First-principles data

With PET-MAD-S 1.6 (machine-learned potential), we obtain for TiW$_2$GeSi$_5$ (I4mm) a bulk modulus K of 169 GPa. With HSE, we obtain for Sc2AlN3 (P-3m1) (+2% uniaxial strain along [11-20]) a theoretical VBM–CBM gap of 1.29 eV. Calculations on ScMgS$_2$I (I-4m2) (+1.5% biaxial strain in the (001) plane) with GLLB-SC yield a theoretical VBM–CBM gap of 3.98 eV. With GGA-PBE, we obtain for CoCrSi$_6$As$_6$ (P2$_1$) a lattice constant a of 6.270 Å, a b lattice parameter of 6.040 Å, a c lattice constant of 13.63 Å and an interaxial angle β in the conventional cell of 90.50 °. With GGA-PBEsol, we obtain for δ-MoN (P6$_3$mc) (-4.5% uniaxial strain along [0001]) a mean atomic volume of 9.7 Å³ per atom. Measurements on unstrained MoN (P63mc) find a volume of 10.01 Å³/atom (diffraction). Calculations on rutile-type RuO$_2$ (at 6 GPa) with GGA-PBEsol yield a (V − V$_0$)/V$_0$ of -2.038 %. With LDA, we obtain for a sheet of TaNbMo2Se8 a D(E) averaged from about 0.2 eV below to about 0.2 eV above E$_F$ of 0.607 states/eV per atom. Calculations on cubic ZrBaO$_3$ (+2.4% uniaxial strain along [111], other dimensions held) with GGA-PBEsol yield a nearest-neighbor distance averaged over all atoms of 2.282 Å, a minimum first-shell coordination distance d$_{min}$ of Zr of 2.112 Å and a maximum first-shell Zr–neighbour separation r$_{max}$ of 2.112 Å. Calculations on RuGe (P6$_3$/mmc) (started as NiAs type) with r²SCAN (remark: doubtful) yield an average band velocity magnitude at E$_F$ of 2.012 10⁵ m/s. Calculations on Au$_3$Co$_3$Fe$_2$ (P-4m2) with EAM (force field) yield a shear modulus (VRH average) of 44.78 GPa, a Hill Young's modulus E$_H$ of 123.1 GPa, a C$_{11}$ of 193.1 GPa, a C$_{12}$ of 151.2 GPa, a C$_{13}$ of 147.7 GPa and a C$_{33}$ of 199.0 GPa. With GFN1-xTB (tight binding), we obtain for Ge$_3$Sn (P3m1) a lowest optical-branch frequency at the BZ center (negative for an imaginary mode) of 38.30 1/cm. With PET-OMAD-S (machine-learned potential), we obtain for Ga (R-3m) a mean atomic volume of 21.4 Å³ per atom. In experiments on Ga (Cmcm), the volume is 18.63 Å³/atom (220 K, diffraction). Calculations on BaCaLuAsO6 (F-43m) with HSE yield a theoretical VBM–CBM gap of 4.82 eV. With r²SCAN0, we obtain for 1T-HfSe2 (P-3m1) (+1.5% biaxial strain in the (0001) plane, other dimensions held) a theoretical lowest direct bandgap of 2.976 eV. When unstrained HfSe2 (1T, P-3m1) is measured, the smallest direct gap is 2.02 eV (reflectivity). With GGA-PBEsol, we obtain for a free-standing 2D crystal of VTe$_2$ (on the lattice of CrTe2) a D(E) averaged from about 0.4 eV below to about 0.4 eV above E$_F$ of 0.819 states/eV per atom and a highest spin moment of any atom of 0.951 μB. Calculations on Bi$_2$TaSbO$_{10}$ (P4mm) (at 3 GPa) with WC yield a D(E) averaged from about 0.4 eV below to about 0.4 eV above E$_F$ of 0.288 states/eV per atom. Calculations on alpha-PbCsI$_3$ (Pm-3m) with GGA-PBE yield a mean atomic volume of 52.6 Å³ per atom. Experimentally, PbCsI3 (Pnma) has a volume of 44.51 Å³/atom (295 K, diffraction). Calculations on Pd2LiBi (Fm-3m) with GGA-PBEsol yield a mean atomic volume of 16.7 Å³ per atom. Calculations on Nb$_6$TaN$_7$ (R-3) with LDA yield a D(E) averaged from about 0.4 eV below to about 0.4 eV above E$_F$ of 0.427 states/eV per atom. Calculations on SnZn$_2$GeO$_6$ (R3) with GGA-PBEsol (remark: doubtful) yield an orientationally averaged effective hole mass (harmonic average) of 2.403 m_0. Calculations on Pt2Si3 (P63/mmc) (-0.75% biaxial strain in the (0001) plane) with MACE-MPA-0 (machine-learned potential) yield an elastic strain energy of 1.550 meV atom⁻¹ and an average in-plane normal stress (+ tensile, − compressive) of -2.084 GPa. With GGA-PBEsol, we obtain for a free-standing 2D crystal of MoW$_2$S$_6$ (+0.8% uniaxial strain in its plane, at right angles to a shortest lattice vector) a lattice constant a of 3.138 Å, a b lattice parameter of 16.46 Å, a nearest-neighbor distance averaged over all atoms of 2.396 Å, a thickness excluding van der Waals radii of 3.128 Å, a minimum first-shell coordination distance d$_{min}$ of S of 2.393 Å and a maximum first-shell S–neighbour separation r$_{max}$ of 2.407 Å. Calculations on MnSe (Cmc2$_1$) (-2% uniaxial strain along [010]) with GGA-PBEsol yield a lattice constant a of 4.084 Å, a b lattice parameter of 6.685 Å, a c lattice constant of 6.723 Å, a theoretical density of 4.845 g cm⁻³, a nearest-neighbor distance averaged over all atoms of 2.452 Å and a minimum first-shell coordination distance d$_{min}$ of Se of 2.452 Å. In the lab, unstrained MnSe (Fm-3m) shows a density of 5.45 g/cm³. Calculations on cubic perovskite NbSrO$_3$ (Pm-3m) (-1% uniaxial strain along [110]) with GGA-PBE yield a theoretical density of 5.677 g cm⁻³, a nearest-neighbor distance averaged over all atoms of 2.192 Å, a minimum first-shell coordination distance d$_{min}$ of Sr of 2.844 Å, a maximum first-shell Sr–neighbour separation r$_{max}$ of 2.888 Å and an average lateral strain of 0.336 %. With r²SCAN, we obtain for NaPO$_3$ (R3m) (remark: doubtful: it includes the strain energy of another functional's geometry) a formation energy per atom of -2.12 eV/atom. Experimentally, NaPO3 (phase not stated) has a formation enthalpy of -288.6 kcal/mol, or -2.503 eV/atom (298 K). Calculations on KYAg8 (C2/m) with GGA-PBE yield a lattice constant a of 13.72 Å, a b lattice parameter of 4.525 Å, a c lattice constant of 7.672 Å, a theoretical density of 7.229 g cm⁻³, a nearest-neighbor distance averaged over all atoms of 2.886 Å and an interaxial angle β in the conventional cell of 107.2 °. Calculations on NiPt$_2$Co (Pmmm) with GGA-PBEsol yield a net magnetization of 0.84 μB/atom. With PBE+D3(BJ), we obtain for ZrTe$_2$ (P-3m1) (+1.5% biaxial strain in the (0001) plane) a lattice constant a of 3.934 Å, a c lattice constant of 6.495 Å, a theoretical density of 6.609 g cm⁻³, a nearest-neighbor distance averaged over all atoms of 2.897 Å, a minimum first-shell coordination distance d$_{min}$ of Zr of 2.897 Å and a maximum first-shell Zr–neighbour separation r$_{max}$ of 2.897 Å. In the lab, unstrained ZrTe2 (P-3m1) shows a density of 6.38 g/cm³. In the lab, unstrained ZrTe2 (octahedral coordination, P-3m1) shows a = 3.95, c = 6.63 Å. Calculations on GaAlP$_2$ (P-4m2) (-2.25% uniaxial strain along [110]) with GGA-PBEsol yield a mean atomic volume of 20.1 Å³ per atom. With GGA-PBEsol, we obtain for MnCoAgGe (F-43m) a lattice constant a of 5.998 Å, a theoretical density of 9.059 g cm⁻³ and a nearest-neighbor distance averaged over all atoms of 2.597 Å. Calculations on VTi$_2$ZrSi$_4$ (Pmm2) with LDA yield a formation energy per atom of -0.51 eV/atom. Calculations on Cs$_2$Rb$_2$PI (R-3m) with HSE03 (remark: doubtful: the step to a band edge, which was taken from another method's bands, may not hold here) yield a theoretical lowest direct bandgap of 0.564 eV.